r²SCAN run on cubic HfMnPtRh in F-43m, cubic finished: volume = 16.2 A^3/atom
SCAN run on Li2SrNb2O7 in I4/mmm finished: volume = 12.0 A^3/atom; vs observed: volume 11.76 Å³/atom (diffraction)
PBEsol run on PdCu4 in P42/m finished: theoretical E_gap = 0.00 eV
r²SCAN run on triclinic Mn3Fe6Ni4Pt2 in P-1, triclinic finished: theoretical E_gap = 0.00 eV
PET-MAD-S 1.6 (machine-learned potential) run on tetragonal AuAg4 in I4/mmm, tetragonal finished: c44 = 40.48 GPa, Poisson's ratio (Hill) = 0.358, v_L (polycrystal) = 3.293 km/s, aggregate shear-wave velocity V_S = 1.548 km/s, elastic-constant Debye temperature T_D = 199.7 K
rev-vdW-DF2 run on monoclinic SbAs3Se6 in P21/m, monoclinic finished: theoretical E_gap = 0.48 eV
PBEsol run on orthorhombic Co4Ni in Immm, orthorhombic, biaxially strained by -1% in the (100) plane finished: maximum first-shell bond length around nickel = 2.453 Å, strain perpendicular to the (100) plane = 0.701 %
r2SCAN+D3(BJ) run on delta-Sb2Te, under +3% shear between [11-20] and [1-100] finished: theoretical E_gap = 0.00 eV
HSE06 run on orthorhombic ordered Mg0.5Hg0.5Te in Pmn21, orthorhombic finished: theoretical E_gap = 1.31 eV
r2SCAN+D3(BJ) run on triclinic C26H8Br2F14N2O4 in P-1, triclinic finished: formation energy from the elements = -0.74 eV per atom
r2SCAN+rVV10 run on orthorhombic PbSiO3 in Pmmn, orthorhombic finished: electron band mass = 0.46 m_0
SevenNet-l3i5 (machine-learned potential) run on Ca2CdCuO4 in Cmmm finished: volume = 13.4 A^3/atom
r²SCAN run on tetragonal ordered Mg0.125Cd0.75Zn0.125S in P-42m, tetragonal finished: theoretical E_gap = 1.92 eV
optB86b-vdW run on tetragonal CHN finished: volume = 12.7 A^3/atom
PBEsol run on monoclinic ordered Cd0.125Hg0.875Te in C2/m, monoclinic, at 1 gigapascals finished: volume = 26.7 A^3/atom
LAK run on monoclinic TiVN2 in C2/m, monoclinic, uniaxial strain ∥ [001]: +1.5% finished: DOS within ~0.2 eV of E_F = 0.311 states/eV per atom
HSE06 run on cubic RaCaScNbO6 in F-43m, cubic (remark: doubtful) finished: electron band mass = 0.63 m_0
r2SCAN+D3(BJ) run on triclinic C5H7N11O6 in P-1, triclinic, at 2 gigapascals finished: theoretical smallest direct gap = 1.939 eV
PBEsol run on tetragonal Ir2PtCu in P4/mmm, tetragonal (remark: without LO-TO splitting) finished: top zone-centre optical mode = 242 cm-1
r²SCAN run on orthorhombic Nb6Mg3Ag in Amm2, orthorhombic finished: density ρ = 6.478 g cm⁻³, mean nearest-neighbor separation = 2.835 Å, a = 4.771 Å, cell parameter along the b axis = 4.770 Å, length of lattice vector c = 16.63 Å, ⟨d⟩ from the Mg site to its 14 NNs = 3.162 Å
r²SCAN run on tetragonal CsNa2NbSe4 in I-42m, tetragonal finished: c33 = 24.60 GPa, c44 = 5.36 GPa, Poisson's ratio (Hill) = 0.334, v_L (polycrystal) = 2.825 km/s, aggregate shear-wave velocity V_S = 1.412 km/s, elastic-constant Debye temperature T_D = 146.5 K
PBEsol run on monoclinic TiWNiAl5 in P2, monoclinic finished: volume = 14.5 A^3/atom
PBEsol run on tetragonal VIr4Ge3 in I4/mmm, tetragonal finished: formation energy from the elements = -0.16 eV per atom
rMS-RPBEl run on trigonal Au2TiF6 in P-31m, trigonal finished: electron band mass = 0.82 m_0